Simulation summary

Calculations on In1 Pd6 Sb1 (P-6m2) with LDA yield a density of states within about 0.4 eV of the Fermi level of 0.459 states/eV per atom.
With r²SCAN, we obtain for neutral H(i) in Pt12 Sc1 Sn3 (P4/mmm) (32 atoms/cell) a density of states within about 0.4 eV of the Fermi level of 0.352 states/eV per atom.
With r²SCAN+SOC, we obtain for neutral V(Pd) (8-fold site) in La1 Pd4 Zn1 (Cmmm) (36 atoms/cell) a density of states within about 0.4 eV of the Fermi level of 0.344 states/eV per atom.
With SCAN+rVV10, we obtain for a neutral vanadium antisite on the Sc site in B8 Sc1 V3 (P6/mmm) (48 atoms/cell) a density of states within about 0.4 eV of the Fermi level of 0.350 states/eV per atom.
Calculations on Nb(Mo) (site 2 of 2) in Mo2 Re1 Se8 Ta1 (Pmm2) (1 of 4 replaced) with v2-sregTM yield a density of states within about 0.4 eV of the Fermi level of 0.349 states/eV per atom, a spin polarisation near the Fermi level of 4.31 %, a net spin moment of the cell of 0.279 μB and a largest spin moment on one atom of 0.141 μB.
With HSE, we obtain for In2 Ni6 Sb1 Sn1 (P2) a density of states within about 0.4 eV of the Fermi level of 0.387 states/eV per atom.
Calculations on P substituting for C in SrMo2Si2C (P4/mmm) (1 in 4) with r²SCAN yield a density of states within about 0.4 eV of the Fermi level of 0.476 states/eV per atom.
With HISS, we obtain for neutral V(Mg) (site 4 of 4) in Mg3 Y2 (P4/mmm) (40 atoms/cell) a density of states within about 0.4 eV of the Fermi level of 0.659 states/eV per atom.
Calculations on Ni(Ta) (6-fold site) in B2 Ta3 (P4/mbm) (1 of 18 replaced) with GGA-PBEsol yield a density of states within about 0.4 eV of the Fermi level of 0.368 states/eV per atom.
With r²SCAN, we obtain for Te(P) in La1 P2 Pd4 (P42/mnm) (1 of 8 replaced) a density of states within about 0.4 eV of the Fermi level of 0.604 states/eV per atom.
Calculations on neutral Mg(Sc) in C1 Mg1 Sc1 Y2 (P4/mmm) (40 atoms/cell) with r²SCAN+SOC yield a density of states within about 0.4 eV of the Fermi level of 0.825 states/eV per atom.
Calculations on neutral V(As) in As1 Ga2 N1 (R3m) (28 atoms/cell) with r²SCAN yield a density of states within about 0.4 eV of the Fermi level of 0.096 states/eV per atom.
With optB88-vdW, we obtain for Si substituting for C (next to 3 Ta and 3 Zr) in Zr2TaC2N (P3m1) (1 in 8) a density of states within about 0.4 eV of the Fermi level of 0.260 states/eV per atom.
Calculations on Br(Se) in ordered ScSe0.2S0.8 (R-3m) (1 of 4 replaced) with HSE yield a density of states within about 0.4 eV of the Fermi level of 0.426 states/eV per atom.
With r²SCAN, we obtain for Cl substituting for S (4-fold site) in Zr5S8 (R-3m) (1 in 32) (remark: doubtful: the cells may differ in a second way, such as a distortion that only some of them made, so their differences needn't come from the stated change) a density of states within about 0.4 eV of the Fermi level of 0.352 states/eV per atom.
Calculations on Pd5 Se2 (C2/c) with HSE yield a density of states within about 0.4 eV of the Fermi level of 0.417 states/eV per atom.
Calculations on neutral V(Ta) in Cr2 Ta1 W1 (P4/mmm) (32 atoms/cell) with r²SCAN+rVV10 yield a density of states within about 0.4 eV of the Fermi level of 0.788 states/eV per atom.
With LDA, we obtain for neutral Nb(Sc) in Co4 Nb1 Sc1 (F-43m) (24 atoms/cell) a density of states within about 0.4 eV of the Fermi level of 1.407 states/eV per atom, a net spin moment of the cell of 0.001 μB and a largest spin moment on one atom of 0.000 μB.
Calculations on Al1 Co2 Cr1 Y2 (C2/m) with r²SCAN yield a density of states within about 0.4 eV of the Fermi level of 0.832 states/eV per atom, a spin polarisation near the Fermi level of -19.68 % and a largest spin moment on one atom of 2.736 μB.
Calculations on a neutral H interstitial in Ba2Ca4Bi3F2 (I4/mmm) (33-atom cell) with r²SCAN yield a density of states within about 0.4 eV of the Fermi level of 0.429 states/eV per atom.
With LDA, we obtain for Ga(Co) in C2 Ca2 Co1 N2 (Ibam) (1 of 4 replaced) a density of states within about 0.4 eV of the Fermi level of 0.233 states/eV per atom.
Calculations on Au substituting for Cu in PtCuZn3 (C2/c) (1 in 6) with GGA-PBEsol yield a density of states within about 0.4 eV of the Fermi level of 0.287 states/eV per atom.
Calculations on C1 Co1 Gd1 (P42/mmc) with BEEF-vdW yield a density of states within about 0.4 eV of the Fermi level of 0.727 states/eV per atom, a spin polarisation near the Fermi level of 17.60 % and a largest spin moment on one atom of 6.780 μB.
With r²SCAN, we obtain for ZrTa4Co (P4/mmm) a density of states within about 0.4 eV of the Fermi level of 1.123 states/eV per atom.
Calculations on Au1 Ru2 Y5 (Fmmm) with r²SCAN+SOC yield a density of states within about 0.4 eV of the Fermi level of 0.743 states/eV per atom.
Calculations on pentavanadium octasulfide (C2/m) with MS2 yield a density of states within about 0.4 eV of the Fermi level of 0.373 states/eV per atom, a spin polarisation near the Fermi level of 63.93 % and a largest spin moment on one atom of 1.869 μB. When it is measured, the ordered moment is 1.5 μB (for V, neutron diffraction).
Calculations on neutral Ag(i) in Ag4 Ge2 Sr1 (P2/m) (28 atoms/cell) with r²SCAN yield a density of states within about 0.4 eV of the Fermi level of 0.302 states/eV per atom.
With HSE06+D3(BJ), we obtain for a neutral Nb-on-Zr antisite in Zr2TaNbTe8 (P-3m1) (36-atom cell) a density of states within about 0.4 eV of the Fermi level of 0.430 states/eV per atom.
With r²SCAN+D3(BJ), we obtain for As(Si) (next to 1 Ge, 4 Si and 5 W) in Ge1 Si5 W3 (Fmm2) (1 of 15 replaced) a density of states within about 0.4 eV of the Fermi level of 0.151 states/eV per atom.
Calculations on Ir3 Ni3 Zr2 (Pmmm) with PBEsol+SOC yield a density of states within about 0.4 eV of the Fermi level of 0.804 states/eV per atom.
With HSE, we obtain for ordered Hf0.25Zr0.75InN2 (I4mm) a density of states within about 0.4 eV of the Fermi level of 0.140 states/eV per atom.
Calculations on neutral V(Nb) in Au1 Nb1 Ru1 (Cmcm) (36 atoms/cell) with HSE yield a density of states within about 0.4 eV of the Fermi level of 0.350 states/eV per atom.